When the Co-Pt compound Co7Pt3 (C2/m) is calculated with r2SCAN meta-GGA, the atomic volume is 12.4 Å^3/atom.

When a 2D form of Ge2STe is calculated with HSE12 (remark: doubtful), the E_vac − E_VBM is 4.45 eV.

When the (10-11) surface of Li4BaAs2 (R-3m) (11.4 Å film) is calculated with HSE06 hybrid DFT, the computed band gap is 1.65 eV.

We ran r2SCAN meta-GGA on a (100) slab of Mg4Bi2N (magnesium bismuth nitride) (I4/mmm) (4.3 Å film) and found that its nearest-neighbor distance averaged over all atoms is 2.390 Å, its film thickness (nucleus to nucleus) is 2.959 Å and its minimum interatomic distance is 2.113 Å.

We ran r2SCAN+D3(BJ) on Se substituting for I in InTeI (C2/m) (1 in 12) and found that its total magnetization of the cell is 1 Bohr magnetons and its largest local magnetic moment (spin contribution) is 0.570 Bohr magnetons.

We ran DFT-LDA on the (010) surface of IrTe5 (C2/m) (10.2 Å film) and found that its work function is 4.86 eV.

When the Ru_Fe defect in EuFe2Si2 (europium iron silicide) (I4/mmm) (1 in 10) is calculated with HSE06 hybrid DFT (remark: doubtful: it includes the strain energy of another functional's geometry), the energy of substitution is -2.00 eV.

We ran vdW-DF3-opt2 on a (100) slab of Ba-Rh-Zn compound BaRh2Zn2 (I4/mmm) (9.0 Å film) (remark: doubtful: it includes the strain energy of another functional's geometry) and found that its surface energy γ is 1.15 J/m².

When a (010) slab of Ti-W-Cu-Al compound Ti2WCu4Al (P2_1/m) (5.0 Å film) is calculated with DFT (PBEsol) (remark: doubtful: the average over energy may be far from the value at the Fermi level itself, and can even change the other way), the density of states within about 0.2 eV of the Fermi energy is 0.852 states/eV per atom.

We ran rev-vdW-DF2 on the P_N defect (site 7 of 7) in V2W6CN7 (P3m1) (14.3% P) and found that its density of states within about 0.4 eV of the Fermi energy is 0.448 states/eV per atom.

When the (100) La3Si2C2 surface (I4/mmm) (9.5 Å film) is calculated with r2SCAN+SOC, the density of states within about 0.2 eV of the Fermi energy is 0.726 states/eV per atom.

When orthorhombic perovskite calcium iridate is calculated with SevenNet-l3i5 (machine-learned potential), the atomic volume is 11.8 Å^3/atom. As measured, CaIrO3 (Cmcm) has a volume of 11.34 Å³/atom (diffraction).

We ran r2SCAN meta-GGA on Cs2CeCl6 (cesium hexachlorocerate(IV)) (P-3m1) and found that its ΔHf is -2.37 eV/atom. Experimentally, Cs2CeCl6 (phase not stated) has a formation enthalpy of -1974.1 kJ/mol (298 K).

We ran HSE06 hybrid DFT on the (100) BiSO surface (I4/mmm) (7.8 Å film) (remark: doubtful: it includes the strain energy of another functional's geometry) and found that its surface energy γ is 0.41 J/m².

We ran r2SCAN meta-GGA on In4PAs2Sb (I-42m) and found that its unit-cell parameter a is 6.180 Å and its lattice parameter c is 12.28 Å.

We ran r2SCAN meta-GGA on a (0001) slab of W-Cu-Al compound WCuAl (P3_112) (10.6 Å film) and found that its nearest-neighbor distance averaged over all atoms is 2.569 Å, its film thickness (nucleus to nucleus) is 8.919 Å and its minimum interatomic distance is 2.473 Å.

When a neutral O vacancy (site 4 of 7) in Al2GeSiO7 (Cc) (44-atom cell) is calculated with HSE06 hybrid DFT, the mean radial displacement of the defect's first coordination shell (positive outward) is -0.088 Å and the maximum displacement of a host atom from its unrelaxed position is 0.334 Å.

We ran PET-OMat-S (machine-learned potential) on BaMnCoP2 (barium manganese cobalt phosphide) (I-4m2) (remark: without LO-TO splitting) and found that its highest phonon wavenumber at q = 0 (without LO–TO splitting) is 405 cm^-1.

When AlVNb2O8 (Cm) is calculated with PET-OMat-S (machine-learned potential), the atomic volume is 12.8 Å^3/atom.

When the neutral Ar_i defect in Sr-Ag-Sn compound Sr3Ag8Sn (Cm) (36-atom cell) is calculated with r2SCAN meta-GGA, the density of states within about 0.4 eV of the Fermi energy is 0.382 states/eV per atom.

We ran r2SCAN meta-GGA on a (001) slab of Au-Ag-In compound Au2Ag8In (C2/m) (12.5 Å film) and found that its surface energy γ is 1.13 J/m².

We ran r2SCAN meta-GGA on the Al_Si defect in Ti10Ge3Si3 (P-62m) (1 in 6) and found that its energy of substitution is 1.27 eV.

When a (001) slab of Pt5P2 (platinum phosphide) (C2/c) (3.7 Å film) is calculated with r2SCAN+SOC, the work function is 5.00 eV.

When a (110) slab of V-Ir-Co-Al compound VIrCoAl (F-43m) (4.2 Å film) is calculated with PBEsol+DMFT, the largest persistent d-electron local moment in the paramagnet is 0.377 Bohr magnetons, the highest instantaneous on-site magnetic moment of the d electrons is 1.873 Bohr magnetons and the ratio of the quasiparticle effective mass to the band mass is 1.353.